DFT results

BLYP run on FeCoPt5 (R3m) finished: magnetic moment = 0.88 μB per atom
HLE16 run on RbMgCrBr6 (P312) finished: magnetic moment = 0.33 μB per atom
optB88-vdW run on Sc6Ru4FeCo (#123), uniaxial [100] strain of +2% finished: magnetic moment = 0.10 μB per atom
GGA-PBEsol run on MnPtCuAl (#216), FM configuration finished: magnetic moment = 0.94 μB per atom
BLYP run on Fe5Ni6Al (#71) finished: magnetic moment = 1.26 μB per atom
vdW-DF-C09 run on Sc2FeVO6 (#146) finished: magnetic moment = 0.55 μB per atom
GGA-PBEsol run on Mn2Rh3P (#164) finished: magnetic moment = 1.55 μB per atom
HSE run on MnCu2Zn (#123), -1.5% biaxial strain parallel to (001), zero out-of-plane strain finished: magnetic moment = 0.00 μB per atom
N12 run on CoNi3 (#187), under biaxial strain of +1.5% in the (0001) plane finished: magnetic moment = 0.83 μB per atom; vs measured: unstrained CoNi3 (alloy, Fm-3m): saturation moment per atom = 0.9625 μB (magnetic induction)
r2SCAN+rVV10 run on BaNi4O7 (#176) finished: magnetic moment = 0.33 μB per atom
GGA-PBEsol run on CuV2O6 (copper metavanadate) (#2), under biaxial strain of -2.4% in the (001) plane finished: magnetic moment = 0.11 μB per atom
HSE run on CrTa2CN2 (I4/mmm) finished: magnetic moment = 0.49 μB per atom
PBEsol+SOC run on Cu2MnTiS4 (#42) finished: magnetic moment = 0.00 μB per atom
optB88-vdW run on SrIrRhO6 (#149) finished: magnetic moment = 0.20 μB per atom
GGA-PBEsol run on MoCo3 (#187) finished: magnetic moment = 0.95 μB per atom
LDA run on LiLuNiGe (#216), same cell size and shape as LiLuNiSi finished: magnetic moment = 0.00 μB per atom